According to PBE+U, KFeTe2 [C2/c] (+3% biaxial strain in the (010) plane, other dimensions held) has a net magnetic moment μ of 0.00 μB per atom.

At the PBE level, TiAgCu2 [Fm-3m] shows a theoretical density of 8.121 g/cc, an average nearest-neighbour interatomic distance of 2.658 Å, a unit cell dimension a of 6.139 Å and a Cu-site bond length averaged over the 8 nearest neighbours of 2.658 Å.

According to PET-MAD-S 1.6+D3(BJ) (machine-learned potential), Rb2BrI [P4/mmm] (on the lattice of Cs2BrI) has a Voigt–Reuss–Hill shear modulus of 4.53 GPa, a Hill Young's modulus EH of 11.53 GPa, an elastic stiffness coefficient c11 of 26.92 GPa, an elastic stiffness coefficient c12 of -0.97 GPa, an elastic stiffness coefficient c13 of -0.56 GPa and an elastic stiffness coefficient c33 of 26.16 GPa.

According to PBE, nitratine (NaNO3) [R-3c] has a mean atomic volume of 13.1 A^3/atom. In experiments on NaNO3 (R-3c), the volume is 12.69 Å³/atom (diffraction).

At the LDA level, TaAlCo6 [P-6m2] shows a density of states within about 0.2 eV of the Fermi energy of 1.431 states/eV per atom, a near-EF spin polarization of -47.85 % and a maximum spin magnetic moment on a single atom of 0.995 μ_B.

At the PBEsol level, MgCdZn2O4 [Cm] (-1.5% uniaxial strain along [010]) shows a mean atomic volume of 12.8 A^3/atom.

At the HSE06 level, CdHgBr4 [P-4m2] shows a calculated direct gap Eg,dir of 2.646 eV.

According to PBE, ZnSiSb2 [I-42d] has a formation energy per atom of 0.03 eV atom⁻¹.